Calculated properties

When PtO2 (P-3m1) is measured, the band gap is 1.3 eV (film, optical). PBE+D3(BJ) predicts that PtO2 (P63mc) (-3% uniaxial strain along [1-100]) has a calculated electronic band gap of 1.4 eV.
Measurements on GaAlO3 (alloy, R-3c) find a band gap of 6.45 eV (film, XPS energy-loss onset). PBEsol0 predicts that GaAlO3 (R32) has a calculated electronic band gap of 6.6 eV.
HSE06@PBE predicts that WMoSe3Te (P3m1) (-3% uniaxial strain along [1-100]) has a calculated electronic band gap of 1.1 eV.
Experimentally, unstrained CuAl2 (CuAl2 type, I4/mcm) has a band gap of 0 eV (a metal, no gap). WC predicts that CuAl2 (I4/mmm) (on the lattice of RuAl2) has a calculated electronic band gap of 0.0 eV.